Computed values

Within LDA, Ta3Re7 (space group P3m1) (at 6 GPa) is found to have a calculated E_gap of 0.0 eV.
Within HSE06@PBE, thortveitite-type cadmium pyroarsenate is found to have a calculated E_gap of 3.4 eV.
orthorhombic MgCuSSe (space group Pmm2) was studied in PET-OMat-S (machine-learned potential), where its average volume per atom equals 22 Å^3/atom.
monoclinic VNbMo2 (space group P2/m) was studied in GGA-PBEsol, where its average volume per atom equals 15 Å^3/atom.
Within RPBE, rhombohedral CoCu5Sn6 (space group R-3) (-3% equibiaxial strain in (0001)) is found to have a density of states within about 0.4 eV of the Fermi energy of 0.410 states/eV per atom.
Within GGA-PBEsol, IrRh2Sn (space group I4/mmm) (+3.6% uniaxial strain along [001]) is found to have a density of states within about 0.2 eV of the Fermi energy of 1.194 states/eV per atom, an average band velocity magnitude at E_F of 2.227 10⁵ m/s, an energy difference ΔE with respect to the unstrained lattice of 13.73 meV/atom and a longitudinal stress in uniaxial tension (+) or compression (−) of 8.313 GPa.
Within PW91, cubic BaZrO3 (space group Pm-3m) (-2.4% uniaxial strain along [110]) is found to have an average volume per atom of 15 Å^3/atom. In the lab, unstrained BaZrO3 (Pm-3m) shows a volume of 14.73 Å³/atom (diffraction).
Within PET-OMat-S (machine-learned potential), orthorhombic ordered Cd0.5Hg0.5S (space group Pmm2) (-2% equibiaxial strain in (100)) is found to have an average volume per atom of 26 Å^3/atom.
PtNiSi2 (space group Pmn21) (-1.6% biaxial strain in the (100) plane) was studied in GGA-PBE, where its calculated E_gap equals 0.0 eV.
monoclinic ordered Hf0.25Zr0.75O2 (space group P2) was studied in GGA-PBEsol, where its effective mass of electrons equals 1.37 m_e.
Within GGA-PBE, stannite-type CZTS (+0.8% equibiaxial strain in (001)) is found to have a strain component in the direction normal to (001) of -0.975 %.
3R-molybdenum disulphide (pressurized to 1 GPa) was studied in PBE+D3(BJ) (remark: without LO-TO splitting), where its highest phonon wavenumber at q = 0 (without LO–TO splitting) equals 465 1/cm. In the lab, MoS2 (P63/mmc) at ambient pressure shows a highest zone-centre phonon of 470 cm⁻¹ (300 K, infrared reflectivity).
tetragonal HgBrI (space group P-4m2) was studied in r2SCAN+D3(BJ), where its average volume per atom equals 37 Å^3/atom.
Within GGA-PBE, monoclinic FeNiAs8 (space group C2/c) is found to have a maximum local spin moment of 0.000 Bohr magnetons.
Within PET-MAD-S 1.6 (machine-learned potential), a sheet of Ta3NbS8 (+3% biaxial strain in its plane) is found to have an energy difference ΔE with respect to the unstrained lattice of 21.88 meV/atom and an average in-plane stress σ_2D (+ tensile, − compressive) of 3.506 N/m.
Within PET-OMAD-S (machine-learned potential), monoclinic Sc2AlN3 (space group C2/m) is found to have a bulk modulus B of 211 GPa.